Ga$_{2}$Se$_{2}$Te (space group R$\bar{3}$m) was studied in rev-vdW-DF2, where its ρ$_{calc}$ equals 5.931 g/cc, its nearest-neighbor distance averaged over all atoms equals 2.616 Å, its lattice constant a equals 3.804 Å, its unit cell dimension c equals 28.48 Å and its average of the 6 shortest interatomic distances from the Ga site equals 2.756 Å.
Within PET-OMat-S (machine-learned potential), In$_{2}$GaSbAs$_{2}$ (space group Imm2) is found to have a formation energy of -0.21 eV atom⁻¹.
Li$_{5}$Cl$_{4}$Br (space group I4/mmm) (pressure: 16 GPa) was studied in r²SCAN+rVV10 (remark: without LO-TO splitting), where its top zone-centre optical mode equals 488 1/cm. In the lab, LiBr0.2Cl0.8 (alloy, Fm-3m) shows a highest zone-centre phonon of 189 cm⁻¹ (film, 295 K, far-infrared transmission minimum).
Ta$_{2}$W$_{2}$MoN$_{5}$ (space group P3m1) (+1.6% isotropic strain within the (0001) plane) was studied in PBEsol, where its strain energy equals 11.09 meV atom⁻¹ and its half-trace of the in-plane stress tensor (compression negative) equals 10.89 GPa.
cubic KAlO$_{2}$ was studied in HSE06@PBE, where its calculated E$_{gap}$ equals 4.50 eV.
Within LDA, IrPt$_{2}$NiSi$_{4}$ (space group Pm) (-3% isotropic strain within the (100) plane) is found to have a lattice constant a of 5.512 Å, a cell length b of 3.380 Å, a unit cell dimension c of 5.708 Å, a ρ$_{calc}$ of 11.76 g/cc, a nearest-neighbor distance averaged over all atoms of 2.333 Å and a d$_{min}$(Ni–first shell) of 2.292 Å.
SnS$_{2}$ (space group I$\bar{4}$2d) was studied in GW (G₀W₀@PBE), where its calculated E$_{gap}$ equals 2.94 eV. Experimentally, SnS2 (2H, P-3m1) has a band gap of 2.2 eV (indirect).
cubic perovskite CsSnBr$_{3}$ (-1.2% isotropic strain within the (111) plane) was studied in GLLB-SC, where its calculated smallest direct gap equals 0.622 eV.
Sr$_{4}$ScNbS$_{8}$ (space group C2/m) was studied in MACE-MPA-0 (machine-learned potential), where its G$_{VRH}$ equals 24.28 GPa and its E$_{Hill}$ equals 63.45 GPa.
Within PBE, NbCu (space group P4/mmm) is found to have an elastic Debye temperature θ$_{D}$ of 337.6 K.
Within PBEsol, ScGaAl$_{2}$N$_{4}$ (space group P2/m) is found to have a volume of 9.3 A^3/atom.
BaCd$_{2}$PAs (space group P4mm) was studied in BLYP, where its electron band mass equals 0.21 m₀.
Ba2HfZrO6 (space group Fm-3m) was studied in PBEsol, where its lattice constant a equals 8.345 Å, its ρ$_{calc}$ equals 7.319 g/cc, its nearest-neighbor distance averaged over all atoms equals 2.253 Å, its d$_{min}$(Ba–first shell) equals 2.950 Å and its longest center-to-vertex distance in the Ba coordination polyhedron equals 2.950 Å.
Within RPBE, BaSrTi$_{2}$O$_{6}$ (space group P4/mmm) (ε_[100] = -2.4%, uniaxial) is found to have a strain energy of 6.429 meV atom⁻¹ and a σ$_{uniaxial}$ (tensile > 0) of -6.657 GPa.
rutile MgF$_{2}$ (-2.4% isotropic strain within the (001) plane) was studied in PBEsol, where its ε$_{zz}$ (z normal to the (001) plane) equals 1.675 %.
SiGe$_{3}$O$_{8}$ (space group C2) (ε_[010] = +1%, uniaxial) was studied in r2SCAN, where its longest center-to-vertex distance in the O coordination polyhedron equals 1.750 Å and its ⟨ε$_{⊥}$⟩ equals -0.195 %.
Sn3Ge3N8 (space group P-6) (+1% biaxial strain in the (0001) plane) was studied in PBE, where its electron band mass equals 0.13 m₀.
Pt3NiGeSi3 (space group Pm) (at 16 GPa) was studied in optB88-vdW, where its calculated E$_{gap}$ equals 0.00 eV.
Within r2SCAN, BaCuSb (space group P6$_{3}$/mmc) (pressure: 1 GPa) is found to have a volume of 28.7 A^3/atom.
Within PBE, Hf$_{2}$CSi (space group R$\bar{3}$m) (-1% isotropic strain within the (0001) plane) is found to have a strain energy of 2.516 meV atom⁻¹ and a half-trace of the in-plane stress tensor (compression negative) of -2.567 GPa.
Within PBEsol, HfN (space group P6$_{3}$/mmc) (+0.5% isotropic strain within the (0001) plane) is found to have a calculated E$_{gap}$ of 0.00 eV. In experiments on unstrained HfN (Fm-3m), the band gap is 0 eV (a metal, no gap).
Within PBEsol, HfZrTi$_{2}$N$_{4}$ (space group Cm) (ε_[010] = -1.5%, uniaxial) is found to have a longest center-to-vertex distance in the N coordination polyhedron of 2.277 Å and a ⟨ε$_{⊥}$⟩ of 0.400 %.
Ca$_{2}$TiSnO$_{6}$ (space group Pmm2) was studied in PBE (remark: doubtful), where its electron band mass equals 0.71 m₀.
Within PBE, PbGeO$_{3}$ (space group Cm) (ε_[100] = +2%, uniaxial) (remark: doubtful: it relaxed to a cell whose proportions differ from the given one's by over 8%) is found to have a strain energy of 0.458 meV atom⁻¹ and a σ$_{uniaxial}$ (tensile > 0) of 0.442 GPa.
Within PBEsol, Ag2In2Bi (space group Cm) is found to have a formation energy of 0.07 eV atom⁻¹.
A two-dimensional crystal of Bi$_{3}$AsSe$_{6}$ (uniaxial strain of +4.8% parallel to the shortest primitive vector) was studied in r2SCAN (remark: doubtful), where its IP equals 6.20 eV.
BCT-ZnO (pressure: 6 GPa) was studied in PBEsol, where its volume equals 11.9 A^3/atom. In experiments on ZnO (P63mc) at ambient pressure, the volume is 11.90 Å³/atom (293 K, diffraction).
In$_{3}$GaAs$_{4}$ (space group P$\bar{4}$3m) (using the In$_{3}$GaSb$_{4}$ cell parameters) was studied in PBE (remark: doubtful), where its lowest Γ-point phonon frequency excluding acoustic modes (imaginary reported as negative) equals 51.25 1/cm.
MnZn$_{3}$ (space group Pm$\bar{3}$m) was studied in PBEsol (remark: not the ground state), where its volume equals 13.0 A^3/atom. Experiment gives MnZn3 (Pm-3m) a volume of 14.38 Å³/atom (diffraction).
Within Stillinger-Weber (force field), CdZn$_{3}$S$_{3}$Se (space group P3m1) is found to have a lowest Γ-point phonon frequency excluding acoustic modes (imaginary reported as negative) of 59.31 1/cm.
Tb$_{3}$Ni$_{3}$As$_{4}$ (space group I$\bar{4}$3d) was studied in PBE, where its formation energy equals -0.91 eV atom⁻¹.
TiMoSi$_{2}$ (space group Pmn2$_{1}$) was studied in PBEsol, where its density of electronic states g(E) within roughly 0.2 eV on either side of the Fermi level equals 0.491 states/eV per atom.